Computed values

formula; symmetry; method; calculated band gap [eV]; experimental value
CaHgPb2; P4/mmm; r2SCAN; 0.00; -
NaTiO(AsO4); Cc; r2SCAN; 3.53; -
NH4AgMoS4; I-4; HSE06; 2.02; -
ZnBe2I4Br2; Ibam; G0W0 with spin-orbit coupling; 5.42; -
Sr2Mn2OSe2F2; I4/mmm; HSE06; 2.74; -
PbBi2Ta2O9; I4/mmm; r2SCAN; 2.23; -
Be3ZnPo4; R3m; HSE06; 1.64; -
2H-molybdenum diselenide; P63/mmc; HSE06; 1.62; band gap = 1.1 eV (2H, bulk, indirect)
CdHf(CN2)3; P-6c2; DD-r²SCANH with spin-orbit coupling; 4.44; -
RaB2S4; I422; HSE06; 3.60; -
IrGe; Pnma; r2SCAN; 0.00; band gap = 0 eV (B13, MnP type, a metal, no gap)
SbAsI3Br3; R3; r²SCAN+rVV10; 2.32; -
PSCl; Ama2; DD-r²SCANH; 4.12; -
CdZnV4O12; P-1; r2SCAN; 2.58; -
BaCeCl6; R-3; DD-r²SCANH with spin-orbit coupling; 4.66; -
Li2CaSiTe4; I-42m; r2SCAN; 0.83; -
CaCl2-type platinum(IV) oxide; -; HSE06; 2.05; PtO2 (P-3m1): band gap = 1.3 eV (film, optical)
GeSb2Se4; R-3m; HSE06; 0.52; -
Cs2RbAg3As2; R-3m; HSE06; 1.97; -
NaSc4Se5; R3m; r²SCAN+rVV10; 0.00; -
Ge2P2S; Cmc21; r2SCAN; 1.13; -
Y2Ti3O9; P-3c1; r2SCAN; 2.97; -
AlSnF5; Imma; r²SCAN+rVV10; 2.76; -
Ag3TeI; Pmmn; HSE06; 0.78; -
Li5ZrTaO7; C2/m; HSE06; 5.29; -
lead(II) formate; Imm2; HSE06; 4.98; -
Cd4N2Te; R3; DD-RSH-CAM with spin-orbit coupling; 1.46; -
Cs2MoO2S2; C2/c; HSE06; 3.07; -
lithium azide; I-4m2; HSE06; 5.51; -
petedunnite (CaZnSi2O6); C2/c; HSE06; 6.22; -
NaH; Fm-3m; HSE06; 4.87; -
La3ScN4; Cmmm; r2SCAN; 0.00; -